TM predicts that trigonal ordered CdS₀.₂₅Te₀.₇₅ (space group P3m1, No. 156) has an E_f of -0.4 eV/atom.
DFT (PBEsol) predicts that YTaO4 (space group P-4m2) (at 7.5 GPa) has an atomic volume of 11 Å³/atom. Experimentally, YTaO4 (P2/c) at ambient pressure has a volume of 12.25 Å³/atom (diffraction).
DFT (PBEsol) predicts that monoclinic Al₃S₄ (space group C2/m, No. 12) has a lowest zone-center optical phonon frequency (negative if imaginary) of 127.8 cm⁻¹.
PET-OMat-S (machine-learned potential) predicts that Lu2GeTe (space group I-42d) (remark: without LO-TO splitting) has a top zone-centre optical mode of 196 cm⁻¹.
MS-B86bl predicts that Au2AsSe (space group R-3m) has an electronic DOS in a window of about ±0.2 eV centered on the Fermi energy of 0.461 states/eV per atom and a mean magnitude of the group velocity on the Fermi surface of 8.440 10⁵ m/s.
DFT (LDA) predicts that cubic SiS₂ (space group Pa3̄, No. 205) has an atomic volume of 15 Å³/atom. When SiS2 (I-42d) is measured, the volume is 21.34 Å³/atom (diffraction).
M11-L gives cubic TiIr₇ (space group Fm3̄m, No. 225) an electronic DOS in a window of about ±0.2 eV centered on the Fermi energy of 0.613 states/eV per atom.
DFT (PBEsol) gives orthorhombic BaSi2 (space group Pnma) an atomic volume of 28 Å³/atom. Experimentally, BaSi2 (Pnma) has a volume of 29.03 Å³/atom (diffraction).
DFT (r2SCAN) predicts that tetragonal Sc₄CoCu₃ (space group P4/mmm, No. 123) (-2.4% biaxial strain in the (001) plane) has an atomic volume of 16 Å³/atom.
r²SCAN+rVV10 gives orthorhombic IrFeZn₆ (space group Pmm2, No. 25) (remark: not the ground state) an atomic volume of 13 Å³/atom.
MS-B86bl predicts that Hf5Zn4Al (space group P4/mmm) has an E_f of -0.2 eV/atom.
PET-OMat-S (machine-learned potential) predicts that orthorhombic RuCoNiCu₂Al₅ (space group Amm2, No. 38) (-2.4% uniaxial strain along [001]) has an atomic volume of 13 Å³/atom.
GW (G0W0@r²SCAN) predicts that InSc3N4 (space group R3m) (+3.6% biaxial strain in the (0001) plane) has a calculated band gap of 2.5 eV.
DFT (LDA) gives rhombohedral Ga₂S₂Te (space group R3̄m, No. 166) (-3% biaxial strain in the (0001) plane, other dimensions held) an electronic DOS in a window of about ±0.2 eV centered on the Fermi energy of 0.252 states/eV per atom, a strain-induced change in total energy of 23.03 meV per atom and a mean biaxial stress (tension positive) of -6.219 GPa.
hybrid DFT (HSE06) predicts that tetragonal Ca₂Ni₂O₅ (space group P4/mmm, No. 123) (+2.4% biaxial strain in the (110) plane) has a strain-induced change in total energy of 11.98 meV per atom and a mean biaxial stress (tension positive) of 7.096 GPa.
LAK gives Hf2BiSb3 (space group Fmm2) an electronic DOS in a window of about ±0.2 eV centered on the Fermi energy of 0.236 states/eV per atom.